Computed values

compound  space group  case  measured  theory  remark  result
Sb2Se2Te  R-3m  -3% [11-20] uniaxial strain, lateral dimensions fixed  -  r²SCAN+D3(BJ)  -  average nearest-neighbor distance ⟨dNN⟩ 2.845 Å; shortest Sb–X distance (X in the first shell) 2.776 Å; maximum first-shell Sb–neighbour separation r_max 3.122 Å
Be2SnSiAs4  I-4  ε_biax = +1.6% in the (110) plane, all other strains zero  -  PET-OMat-S (machine-learned potential)  -  lowest Γ-point phonon frequency excluding acoustic modes (imaginary reported as negative) 94.13 cm^-1
YRhTe  F-43m  under biaxial strain of -2.4% in the (111) plane  -  DFT (PBEsol)  -  energy difference ΔE with respect to the unstrained lattice 15.63 meV/atom; mean in-plane stress (negative in compression) -4.740 GPa
ordered Mg0.875Hg0.125O  Cmmm  -  -  DFT (r2SCAN)  -  mass per unit volume 5.144 g/cm3; average nearest-neighbor distance ⟨dNN⟩ 2.092 Å; cell parameter a 6.124 Å; lattice parameter b 12.22 Å; cell length c 4.304 Å; mean bond length between the Hg site and its 6 nearest neighbours 2.280 Å
ZnTiN2  I-42d  -  -  SG4  -  V/N 11.8 Å³ per atom
AlCu3  R-3m  -  -  hybrid DFT (HSE06)  -  density of states within about 0.4 eV of the Fermi energy 0.241 states/eV per atom; frequency of the highest optical mode at Γ in the computed cell 285.8 cm^-1
Cs3SeO4F  P-43m  same cell size and shape as Cs3TeO4F  -  HSE06+BSE  -  ground-state direct-exciton binding energy 2.415 eV; BSE refractive index at 589 nm 1.628
GaAlB2N4  Pm  -  -  hybrid DFT (HSE06)  -  V/N 8.2 Å³ per atom
VPd  Pmma  +0.75% axial strain in the [100] direction  -  optPBE-vdW  without LO-TO splitting  ω_max(Γ) 225 cm^-1
α-Ga2O3  R-3c  -  Ga2O3 (C2/m): volume = 10.44 Å³/atom (273 K, diffraction)  SevenNet-0 (machine-learned potential)  -  V/N 10.1 Å³ per atom
Cd2Sn2As3Sb  C2  -  -  PET-OMAD-S (machine-learned potential)  -  V/N 29.4 Å³ per atom
Pb2SnSe2Te  P-3m1  ε_biax = +4.5% in the (10-10) plane, all other strains zero  -  r²SCAN+SOC  -  energy difference ΔE with respect to the unstrained lattice 38.01 meV/atom; mean in-plane stress (negative in compression) 4.027 GPa
Zr2N  R-3m  -  -  SOGGA  -  V/N 15.8 Å³ per atom
SrLaAgAl  F-43m  on the lattice of SrLaAgSn  -  hybrid DFT (HSE06)  -  calculated Eg 0.00 eV
GaAl3BP5  R3m  +2% biaxial strain in the (0001) plane  -  r²SCAN+rVV10  -  calculated Eg 1.02 eV
Ga3BiSe4Te2  Cm  on the lattice of BiSb3Se4Te2  -  r²SCAN+rVV10  -  calculated direct gap Eg,dir 0.384 eV